First-principles data

formula & space group & system & functional & work function [eV] & measured \\
\hline
B2 OsSi & - & (210) face & r²SCAN & 4.86 & - \\
Ba₂AgGa₇ & P-4m2, #115 & (112) face & r²SCAN & 3.45 & - \\
YAgBi2 & P4/nmm & (104) surface & r2SCAN+rVV10 & 4.03 & - \\
V₅C₂ & C2/c, #15 & (11-1) face & r²SCAN & 3.74 & - \\
Zr₆O & P222₁, #17 & (130) face & r²SCAN & 3.61 & - \\
TaV₃C₂ & Imma, #74 & (211) face & r2SCAN+rVV10 & 3.63 & - \\
Fe2CoGa & F-43m & (110) surface & r²SCAN & 4.66 & - \\
Sr8Al7 & P213 & (110) surface & r²SCAN & 2.47 & - \\
CaLaAl & P6₃/mmc, #194 & (11-24) face & r²SCAN & 2.97 & - \\
B20 ReSi & - & (100) face & r²SCAN & 4.63 & - \\
LaSi₂ & P6/mmm, #191 & (11-20) face & r²SCAN & 3.50 & - \\
ScZr4N4 & I4/m & (100) surface & r²SCAN & 2.74 & - \\
Y₂GaGe₂ & Immm, #71 & (011) face & r²SCAN & 3.87 & - \\
Hf₂ZnAl₃ & R-3m, #166 & (11-23) face & r²SCAN & 4.09 & - \\
YWN₂ & Pnma, #62 & (112) face & r²SCAN & 3.87 & - \\
La₆GaSi₂ & P-62m, #189 & (10-10) face & r2SCAN+rVV10 & 2.68 & - \\
NiPtSi₂ & P2₁/m, #11 & (210) face, no spin & r²SCAN & 5.17 & - \\
Ta5Nb5Mo2 & C2/m & (110) surface & r²SCAN & 3.82 & - \\
DyHg3 & P63/mmc & (21-30) surface & r²SCAN & 4.03 & - \\
Sr₂Rh₃Sn & R-3m, #166 & (11-23) face & r²SCAN & 3.13 & - \\
Mg₄NiSn & Immm, #71 & (010) face, no spin & r²SCAN & 3.63 & - \\
ZrPd6Bi & P4/mmm & (112) surface & r2SCAN+rVV10 & 4.68 & - \\
Zr₃C₂ & Fddd, #70 & (100) face & r²SCAN & 3.41 & - \\
Sm-type Gd & - & (01-15) face & r²SCAN & 3.38 & Gd (P63/mmc): work function = 3.1 eV \\
RbMo₃Se₃ & P6₃/m, #176 & (31-40) face & r²SCAN & 3.38 & - \\
CeThN2 & R-3m & (10-17) surface & r2SCAN+rVV10 & 2.33 & - \\
Sr₂Rh₂Sb & C2/c, #15 & (20-1) face & r2SCAN+rVV10 & 3.12 & - \\
CuPtAsS2 & Cmc21 & (150) surface & r²SCAN & 5.34 & - \\
Cs₂Na₂Bi & R-3m, #166 & (0001) face & r2SCAN+rVV10 & 2.29 & - \\
Co₉Si₄B₂ & I-42m, #121 & (110) face & r²SCAN & 5.00 & - \\
Y₂InSe & P6₃/mmc, #194 & (10-11) face & r2SCAN+rVV10 & 3.40 & - \\
LiPdSi & P6₃/mmc, #194 & (10-13) face & r²SCAN & 3.90 & - \\